PET-MAD (a learned potential that was trained on r²SCAN), at its own relaxed structure and not DFT's predicts that AlH3 (alane) (space group R-3c) has a heat of formation of -0.07 eV per atom. When AlH3 (R-3c) is measured, the formation enthalpy is -2.7 kcal/mol (298 K).

AM05 gives CoP3 (space group Im-3) an orientation-averaged shear modulus G of 123 GPa, a tensile modulus (isotropic) of 296 GPa, a polycrystalline Poisson's ratio ν of 0.204, a stiffness matrix element C11 of 344 GPa, a stiffness matrix element C12 of 78.5 GPa and a stiffness matrix element C13 of 78.5 GPa.

MS2 predicts that tetragonal lanthanum dicarbide (space group I4/mmm) has a heat of formation of -0.20 eV per atom. Experiment gives it a formation enthalpy of -17 kcal/mol (298 K).

vdW-DF2 gives GdNi (space group Cmcm) (remark: in its own antiferromagnetic order) a net magnetization of 0.00 μ_B/atom. As measured, GdNi (Cmcm) has a saturation moment per atom of 3.7 μB (bulk magnetization).

PBE predicts that rock-salt titanium mononitride (space group Fm-3m) (remark: without LO-TO splitting) has a maximum zone-center phonon frequency (no LO-TO splitting) of 506 1/cm.

PBEsol gives rock-salt MgS (space group Fm-3m) a calculated Eg of 2.73 eV.

BLYP predicts that Heusler Ni2TiGa (space group Fm-3m) has a net magnetization of 0.00 μ_B/atom.

LDA gives cochromite (cobalt chromite) a net magnetization of 0.00 μ_B/atom. As measured, it has a saturation moment per atom of 0.0257 μB (spinel, 4 K).

PBE gives Sr(NO3)2 (strontium nitrate) (space group Pa-3) an ε∞ of 2.49. When it is measured, the electronic permittivity is 2.46.

revPBE+D3 predicts that K2Zn(CN)4 (potassium zinc cyanide) (space group Fd-3m) has a volume per atom of 23.2 A^3/atom. As measured, K2Zn(CN)4 (Fd-3m) has a volume of 22.41 Å³/atom (diffraction).

HSE06+D3, Reuss's bound, as under hydrostatic pressure gives BaZnF4 (space group Cmc21) a bulk elastic modulus of 59 GPa.

vdW-DF2 gives beta-lead(II) fluoride (remark: without LO-TO splitting) a maximum zone-center phonon frequency (no LO-TO splitting) of 238 1/cm. In the lab, it shows a highest zone-centre phonon of 257 cm⁻¹ (300 K, Raman scattering).